First-principles data

Within HSE06@PBE, GaAlN₂ (P3m1, trigonal) ((0001)-plane biaxial strain: -1.5%) is found to have a calculated band gap of 3.78 eV. Within HSE06@PBE, InAl3N4 (Pm) is found to have a calculated band gap of 3.18 eV. CdGeNBi (P3m1, trigonal) (at 2 GPa) was studied in DFT-PBE, where its calculated band gap equals 0.00 eV. Within GW (G₀W₀@PBE), In₂PAs (P-4m2, tetragonal) ((001)-plane biaxial strain: -1.2%) is found to have a calculated band gap of 0.62 eV. Within DFT-PBE, LiAlIr4O8 (F-43m) is found to have a calculated band gap of 0.93 eV. A sheet of WMoS4 (+1.5% biaxial strain in its plane) was studied in LDA+SOC, where its calculated band gap equals 1.49 eV. Within PBE0, MgMnTe₂ (P3m1, trigonal) (with the lattice vectors of MgZnTe₂) is found to have a calculated band gap of 2.86 eV. Within HSE06@PBE, Sn₄S₇Se (Pm, monoclinic) (ε_[100] = -1.5%, uniaxial) is found to have a calculated band gap of 1.49 eV. Cu₂InAlO₄ (P-3m1, trigonal) was studied in HSEsol, where its calculated band gap equals 2.02 eV. In (Pm-3m, cubic) was studied in PBE+SOC, where its calculated band gap equals 0.00 eV. Measurements on In (I4/mmm) find a band gap of 0 eV (a metal, no gap). CdSiO₃ (Pmn2₁, orthorhombic) was studied in optB88-vdW, where its calculated band gap equals 1.74 eV. Experimentally, CdSiO3 (P21/c) has a band gap of 5.1 eV (powder, 10 K, synchrotron UV-VUV luminescence excitation edge). Within DFT-PBEsol, CdZnTe2 (R3m) is found to have a calculated band gap of 0.71 eV. Within DFT-PBEsol, Sn₂Si₃ (Cm, monoclinic) ((001)-plane biaxial strain: +1%) is found to have a calculated band gap of 0.00 eV. LaScAl₂O₆ (I-42m, tetragonal) was studied in DFT (r2SCAN), where its calculated band gap equals 3.50 eV. bromargyrite (AgBr) was studied in HSE06@PBE, where its calculated band gap equals 1.95 eV. Experiment gives it a band gap of 2.8 eV. Within DFT-PBE, Sc₂MnFeO₆ (R3, rhombohedral) (remark: not the ground state) is found to have a calculated band gap of 0.00 eV. Within RPBE, La₂LuAlO₆ (Cm, monoclinic) is found to have a calculated band gap of 3.40 eV. Within revPBE, HfSe₂ (P4₂/nmc, tetragonal) (remark: doubtful: the gap is so narrow that the bands may be crossed or inverted) is found to have a calculated band gap of 0.11 eV. When HfSe2 (1T) is measured, the band gap is 1.1 eV (indirect). HfSiO₄ (P2, monoclinic) was studied in DFT-PBEsol, where its calculated band gap equals 4.73 eV. When HfSiO4 (amorphous) is measured, the band gap is 6.0 eV. Within DFT (LDA), InB₂Sb₃ (P3m1, trigonal) is found to have a calculated band gap of 0.00 eV. K₂AgAlCl₆ (Fm-3m, cubic) (under biaxial strain of +1.6% in the (001) plane, other dimensions fixed) was studied in GLLB-SC, where its calculated band gap equals 4.38 eV. HgZnAl₆ (P4/mmm, tetragonal) ((110)-plane biaxial strain: +1.2%) was studied in DFT (r2SCAN), where its calculated band gap equals 0.00 eV. LaLuAl₂O₆ (R32, rhombohedral) (under biaxial strain of +2.4% in the (0001) plane, other dimensions fixed) was studied in HSE06@PBE, where its calculated band gap equals 6.64 eV. Within HSE06+D3(BJ), Zn₃HgSe₄ (Pm, monoclinic) is found to have a calculated band gap of 1.58 eV.